Calculated properties

crystal & symmetry & case & functional & remark & result & observed \\
\hline
In2TeO & Ima2, no. 46 & - & DFT (r2SCAN) & - & density 5.155 g/cm³; mean distance to the nearest neighbour 2.394 Å; lattice constant a 6.243 Å; lattice constant b 9.525 Å; lattice constant c 8.088 Å; mean distance from the O site to its 2 nearest neighbours 2.117 Å & - \\
TiCo6Ge6 & P6/mmm, no. 191 & under biaxial strain of -3.6% in the (11-20) plane & CHGNet 0.3.0 (machine-learned potential) & - & volume 12.7 Å³/atom & - \\
Ta2WMoSi8 & Cmm2, no. 35 & under biaxial strain of -3% in the (100) plane & DFT-PBE & - & longest distance from Si to its first shell of neighbours 2.667 Å; strain normal to the (100) plane 0.925 % & - \\
Mg5ZnO6 & C2/m, no. 12 & under biaxial strain of -1.2% in the (001) plane & DFT-PBEsol & - & mean electron mass 0.34 m_e & - \\
CuPt-ordered GaP0.5As0.5 & - & with the lattice vectors of Al2PAs & PET-OMAD-S+D3(BJ) (machine-learned potential) & without LO-TO splitting & top optical phonon 353 cm-1 & - \\
ordered Sn0.125Si0.875 & Pmm2, no. 25 & at p = 2 GPa & DFT (r2SCAN) & - & volume 21.2 Å³/atom & - \\
LaMnAu2 & P4/mmm & -1% biaxial strain in the (001) plane & revPBE & - & net moment 1.04 μB/atom & - \\
Ti2PdZn & P4/mmm, no. 123 & - & DFT-PBEsol & - & volume 15.1 Å³/atom & - \\
EuPt5Bi & R-3, no. 148 & - & PBE+U & - & largest spin moment on one atom 6.690 μB & - \\
InPtAgGa & F-43m, no. 216 & - & DFT-PBEsol & - & volume 17.2 Å³/atom & - \\
argutite (germanium dioxide) & - & under biaxial strain of +1% in the (001) plane & CHGNet 0.3.0 (machine-learned potential) & - & volume 9.9 Å³/atom & unstrained GeO2 (P42/mnm): volume = 9.21 Å³/atom (diffraction) \\
Pb2HfTiO6 & Fm-3m, no. 225 & ε_[110] = -2.4%, uniaxial & DFT-PBEsol & - & hole mass (harmonic mean over directions) 0.433 m_e; energy relative to the unstrained cell 4.094 meV/atom; uniaxial stress, positive in tension -4.623 GPa & - \\